Simulation summary

Calculations on ordered Hg0.5Zn0.5S (P2) (uniaxially strained by -2.4% along [001]) with PET-OMAD-S (machine-learned potential) yield a mean atomic volume of 20 Å³ per atom.

Calculations on Ti2BiAlO6 (P4/mmm) with MACE-MPA-0 (machine-learned potential) yield a mean atomic volume of 12 Å³ per atom.

Calculations on Cu5FeSe6 (P3m1) with PBEsol yield a mean atomic volume of 19 Å³ per atom.

With r2SCAN, we obtain for Ti2NbCu3 (P3m1) (at 15 GPa) a mean atomic volume of 13 Å³ per atom.

Calculations on Sc2YN3 (P-3m1) with PET-MAD-S 1.6 (machine-learned potential) yield a mean atomic volume of 12 Å³ per atom.

Calculations on Ti7C3N4 (R3m) (-0.75% (11-20) biaxial strain) with r2SCAN yield a mean atomic volume of 10 Å³ per atom.

In the lab, TiC (Fm-3m) shows a volume of 10.13 Å³/atom (diffraction). With PBE, we obtain for B3 titanium monocarbide a mean atomic volume of 13 Å³ per atom.

Measurements on unstrained Fe2O3 (R-3c) find a volume of 10.09 Å³/atom (diffraction). Calculations on iron sesquioxide (R-3c) (-0.8% (0001) biaxial strain) with PET-OMat-S (machine-learned potential) yield a mean atomic volume of 11 Å³ per atom.

With WC, we obtain for MoPdGe (P4/nmm) a mean atomic volume of 16 Å³ per atom.

Calculations on YSc (P-6m2) (-1.2% (0001) biaxial strain) with SCAN yield a mean atomic volume of 28 Å³ per atom.

With PBE, we obtain for TaNbCN (P-6) (uniaxially strained by -2% along [0001]) a mean atomic volume of 12 Å³ per atom.

In the lab, YAlO3 (P63/mmc) shows a volume of 12.34 Å³/atom (diffraction). Calculations on yttrium orthoaluminate (I4/mcm) with SevenNet-0 (machine-learned potential) yield a mean atomic volume of 10 Å³ per atom.

Calculations on SrAl2GeO6 (P4/mmm) (at a pressure of 2 GPa) with MACE-MPA-0 (machine-learned potential) yield a mean atomic volume of 11 Å³ per atom.

Calculations on Ag2PdSn (Pm) (+1% (001) biaxial strain) with PBE yield a mean atomic volume of 18 Å³ per atom.

Experimentally, TiNiSi (Pnma) has a volume of 13.19 Å³/atom (diffraction). Calculations on half-Heusler TiNiSi with r2SCAN yield a mean atomic volume of 14 Å³ per atom.

Calculations on ordered TaW0.5Mo0.5C2 (Amm2) (-1.5% (010) biaxial strain) with PBEsol yield a mean atomic volume of 10 Å³ per atom.

Calculations on GdLaO3 (P3m1) with SevenNet-0 (machine-learned potential) yield a mean atomic volume of 16 Å³ per atom.

Experiment gives Tl (P63/mmc) a volume of 28.04 Å³/atom (5 K, diffraction). With SevenNet-0 (machine-learned potential), we obtain for hcp thallium metal a mean atomic volume of 31 Å³ per atom.

With PBE+D3(BJ), we obtain for InSbSeTe2 (R3m) (-4.5% biaxial strain in the (0001) plane) a mean atomic volume of 28 Å³ per atom.

Experimentally, NiAs2 (Pnnm) has a volume of 16.29 Å³/atom (diffraction). Calculations on rammelsbergite (nickel diarsenide) (Pnnm) with PET-OMat-S (machine-learned potential) yield a mean atomic volume of 17 Å³ per atom.

In the lab, AlTaO4 (C2/m) at ambient pressure shows a volume of 11.73 Å³/atom (diffraction). Calculations on aluminium tantalate (Cmmm) (at a pressure of 9 GPa) with PET-OMAD-S (machine-learned potential) yield a mean atomic volume of 10 Å³ per atom.

With revPBE, we obtain for TlCu4Se3 (P4/mmm) a mean atomic volume of 21 Å³ per atom.

Experimentally, unstrained BaTiO3 (Amm2) has a volume of 12.87 Å³/atom (diffraction). Calculations on BaTiO3 (Amm2) (+2.4% biaxial strain in the (100) plane) with revPBE yield a mean atomic volume of 14 Å³ per atom.

In experiments on Ca2N (R-3m), the volume is 24.02 Å³/atom (298 K, diffraction). With LDA, we obtain for Ca2N (R-3m) a mean atomic volume of 22 Å³ per atom.